## Sr4Se3Te in I4/mmm, on the lattice of Ba4Se3Te
hybrid DFT (HSE06) results
calculated band-gap energy: 3.00 eV

## Li2CdSnBr6 in R3, rhombohedral, biaxial ε∥ = +1.5%, (10-10) plane
M06-SX results
calculated band-gap energy: 3.60 eV

## chalcopyrite CuGaTe2
SCAN+rVV10 results
remark: doubtful: it includes the strain energy of another functional's geometry
ΔEf: -0.26 eV atom⁻¹
observed: formation enthalpy = -168.2 kJ/mol

## Sr2Ir3Au in R-3m, rhombohedral
HISS results
DOS within ~0.2 eV of EF: 0.628 states/eV per atom

## Mg2CdZnO4 in P-4m2
vdW-DF3-opt2 results
me*: 0.24 m_0

## Zr2RuIn in P4/mmm, tetragonal
DFT (PBEsol) results
volume: 19.4 Å3/atom

## cinnabar-type CdTe in P3121, trigonal, under uniaxial strain of +1% in the [1-100] direction, other dimensions fixed
Stillinger-Weber (force field) results
lowest zone-centre optic mode frequency (negative when imaginary): 18.67 cm^-1

## Hg2Cd4TeSSe4 in Cm, monoclinic
optB86b-vdW results
remark: doubtful: it includes the strain energy of another functional's geometry
HgCd2SSe2–HgCd2TeSe2 mixing energy (P3m1 endmembers as reference): 0.586 meV/atom

## SrCu4As2 in R-3m, rhombohedral
PET-OMat-S (machine-learned potential) results
lowest zone-centre optic mode frequency (negative when imaginary): 63.89 cm^-1

## Ba2AgCuBi2 in P-6m2, hexagonal
PBEsol+D3(BJ) results
volume: 29.1 Å3/atom

## ordered AlP0.6As0.4 in Imm2, orthorhombic
TASK results
harmonic mean of the directional hole effective masses: 0.385 m_0

## Hf2N2S in Immm, orthorhombic
hybrid DFT (HSE06) results
calculated band-gap energy: 3.18 eV

## Al4P2AsSb in Amm2, orthorhombic, biaxial ε∥ = +1.5%, (001) plane
HSE12 results
calculated band-gap energy: 1.47 eV

## 3R-TaS2 in R3m, -1% biaxial strain in the (0001) plane
rev-vdW-DF2 results
DOS within ~0.2 eV of EF: 0.750 states/eV per atom
mean Fermi speed: 2.706 10⁵ m/s
ΔE vs. the undeformed cell: 3.369 meV/atom
mean biaxial stress (tension positive): -2.894 GPa

## In2AlNAs2 in P3m1, trigonal
hybrid DFT (HSE06) results
elastic constant C33: 160.9 GPa
elastic constant C44: 31.93 GPa
Poisson's ratio (Voigt–Reuss–Hill average): 0.309
calculated Vickers hardness (empirical relation): 5.173 GPa
polycrystalline longitudinal sound velocity: 4.838 km/s
vt (polycrystal): 2.542 km/s

## TiMoGe4 in F222, orthorhombic
DFT (r2SCAN) results
volume: 15.5 Å3/atom

## Ga6Se5S in P3m1, trigonal, under an applied pressure of 1.5 GPa
HISS results
calculated min. direct gap: 2.263 eV

## AgZn2AlS2O2 in Fmm2, orthorhombic
SevenNet-l3i5+D3(BJ) (machine-learned potential) results
volume: 15.9 Å3/atom

## rutile-type IrO2
HISS results
calculated band-gap energy: 0.00 eV
observed: band gap = 0 eV (rutile, metallic, no gap)

## Hg7S5Se2 in R3m, rhombohedral
PET-OMAD-S (machine-learned potential) results
modulus of rigidity (Hill average): 13.48 GPa
Young's modulus (Voigt–Reuss–Hill average): 37.37 GPa
elastic constant C11: 78.36 GPa
elastic constant C12: 44.84 GPa
elastic constant C13: 40.15 GPa
elastic constant C33: 85.05 GPa

## CsMgBr3 in P63/mmc, on the lattice of CsMgCl3
HSE06+BSE results
n(589 nm) with excitonic effects: 2.016

## Tl2At3 in I41/amd
DFT (r2SCAN) results
bulk modulus K: 19 GPa

## ordered ZnS0.5Se0.5 in R3m, rhombohedral, biaxial ε∥ = -1%, (0001) plane
DFT (PBEsol) results
calculated band-gap energy: 1.43 eV

## RbAlSe2 in I4/mcm, tetragonal
DFT (PBEsol) results
remark: without LO-TO splitting
highest Γ-point phonon frequency: 395 cm^-1

## BF2 in P21/c, monoclinic, under an applied pressure of 4 GPa
PBE0 results
calculated min. direct gap: 7.498 eV

## CaZnAg4 in F-43m, cubic
DFT (PBEsol) results
DOS within ~0.2 eV of EF: 0.516 states/eV per atom
modulus of rigidity (Hill average): 18.31 GPa
Young's modulus (Voigt–Reuss–Hill average): 51.01 GPa
elastic constant C11: 100.7 GPa
elastic constant C12: 68.74 GPa
elastic constant C44: 20.06 GPa

## ordered Hf0.25Zr0.75Ge in Cm, monoclinic
rev-vdW-DF2 results
remark: doubtful: it includes the strain energy of another functional's geometry
ΔEf: -0.74 eV atom⁻¹

## HfTi2S6 in P-31m, trigonal
vdW-DF-cx results
remark: doubtful: the gap is so narrow that the bands may be crossed or inverted
calculated band-gap energy: 0.10 eV

## CaAu2 in Imma, orthorhombic, using the CaZn2 cell parameters
HISS results
DOS within ~0.2 eV of EF: 0.306 states/eV per atom

## ordered Si0.5Ge0.5 in P-6m2, hexagonal, shear strain of +1.2% between the [0001] and [11-20] directions
DFT (r2SCAN) results
ΔE vs. the undeformed cell: 0.509 meV/atom
tangential stress: 0.638 GPa

## PbB2Se2S2 in C2, monoclinic
DFT (PBEsol) results
bulk modulus K: 48 GPa

## M'-GdTaO4, shear strain of +4.5% between the [010] and [100] directions
hybrid DFT (HSE06) results
net magnetization: 1.17 Bohr magnetons per atom
observed: unstrained GdTaO4 (C2/c): saturation moment per atom = 1.147 μB (powder, saturating magnetisation at 2 K and 9 T)